First-principles data

GW (G₀W₀@LDA) predicts that Al3P2As (P3m1, trigonal) (-1.6% (0001) biaxial strain) has a calculated band gap Eg of 1.66 eV. GW (G₀W₀@PBE) gives PdSr2O3 (Immm, orthorhombic) ([001] axis strained uniaxially by +2%) a calculated band gap Eg of 1.58 eV. GGA-PBE predicts that PbSnCa4O8 (P2/m, monoclinic) (-3% (100) biaxial strain) has a calculated band gap Eg of 2.04 eV. GGA-PBEsol predicts that PtMn3N (P-4m2, tetragonal) has a calculated band gap Eg of 0.00 eV. r²SCAN gives BaSi2 (P6/mmm, hexagonal) ([1-100] axis strained uniaxially by +1%) a calculated band gap Eg of 0.00 eV. When unstrained BaSi2 (phase not stated) is measured, the band gap is 1.3 eV (approximate value). GGA-PBE predicts that Al2PAs (P3m1) (+3.6% biaxial strain in the (0001) plane, other dimensions held) has a calculated band gap Eg of 1.40 eV. GGA-PBE gives Sn2Zr3Ca3C2 (P-4m2, tetragonal) (+1% (100) biaxial strain) a calculated band gap Eg of 0.00 eV. GGA-PBE gives one-dimensional long-period superstructure Cu3Pd (P4/mmm, tetragonal) (under 4.5 GPa) a calculated band gap Eg of 0.00 eV. Measurements on Cu3Pd (Fm-3m) at ambient pressure find a band gap of 0 eV (a metal, no gap). GW (G₀W₀@PBE) predicts that AlBN2 (P-4m2, tetragonal) has a calculated band gap Eg of 4.47 eV. mBJ gives AlGa2YN4 (Pm, monoclinic) a calculated band gap Eg of 2.50 eV. HSE gives NbInPb2O6 (Pmm2, orthorhombic) (in the unit cell of Pb2InVO6) a calculated band gap Eg of 3.22 eV. PBE0@PBE gives ordered Mg0.5Cd0.5S (P3m1, trigonal) ([11-20] axis strained uniaxially by -3%) a calculated band gap Eg of 3.59 eV. GGA-PBEsol predicts that VNbTi2O8 (Immm, orthorhombic) (-0.8% (010) biaxial strain) has a calculated band gap Eg of 0.00 eV. PBE0@PBE predicts that AlGa2As2Sb (Imm2, orthorhombic) ([100] axis strained uniaxially by +0.75%) has a calculated band gap Eg of 1.69 eV. GGA-PBE gives high cristobalite (SiO2) a calculated band gap Eg of 5.37 eV. In experiments on SiO2 (quartz, P3121), the band gap is 9.0 eV (approximate). GGA-PBE predicts that ZrSi3O8 (Cmmm, orthorhombic) has a calculated band gap Eg of 2.93 eV. GGA-PBE gives tetragonal Mo5Si3 (I4/mcm, tetragonal) (+0.5% (001) biaxial strain) a calculated band gap Eg of 0.00 eV. Experimentally, unstrained Mo5Si3 (I4/mcm) has a band gap of 0 eV (metallic, no gap). LAK gives InCaGe (P-62m, hexagonal) (in the unit cell of CaCdGe) a calculated band gap Eg of 0.00 eV. PBE+U predicts that cubic PbHfO3 (Pm-3m) has a calculated band gap Eg of 2.42 eV. In experiments on PbHfO3 (perovskite, Pbam), the band gap is 3.4 eV (optical measurement). PBE0 predicts that SnTi2O6 (C2, monoclinic) has a calculated band gap Eg of 6.08 eV. LDA gives AlPtY (P-62m, hexagonal) a calculated band gap Eg of 0.00 eV. revPBE gives LaYCu2Sb4 (P4mm) a calculated band gap Eg of 0.00 eV. BLYP predicts that AgF (Fm-3m, cubic) (in the unit cell of NaF) has a calculated band gap Eg of 0.00 eV. Measurements on unstrained AgF (rocksalt, Fm-3m) find a band gap of 2.8 eV (indirect). GW (G₀W₀@PBEsol) gives NbNaS2 (P63/mmc, hexagonal) a calculated band gap Eg of 0.95 eV. r2SCAN+D4 predicts that a sheet of InS (+0.8% in-plane uniaxial strain perpendicular to the shortest lattice vector) has a calculated band gap Eg of 2.09 eV. PBE+rVV10L predicts that RuAl (R-3m, rhombohedral) has a calculated band gap Eg of 0.00 eV. When RuAl (Pm-3m) is measured, the band gap is 0 eV (metallic, no gap). HSE06@PBE gives Nb2Cd2O7 (Fd-3m, cubic) a calculated band gap Eg of 3.63 eV. rev-vdW-DF2 predicts that NbWS3Se (P3m1) (-1.2% biaxial strain in the (0001) plane) has a calculated band gap Eg of 0.00 eV. WC gives ordered Sc0.5Al0.5N (R3m, rhombohedral) (+1.5% (10-10) biaxial strain) a calculated band gap Eg of 2.87 eV. RPBE predicts that C15 HfV2 (Fd-3m) has a calculated band gap Eg of 0.00 eV. Experimentally, it has a band gap of 0 eV (C15 Laves (MgCu2 type), a metal, no gap). PBE0 gives MnNiP2S6 (C2) a calculated band gap Eg of 2.66 eV. GLLB-SC predicts that ScKCs2I6 (Fm-3m, cubic) has a calculated band gap Eg of 4.29 eV.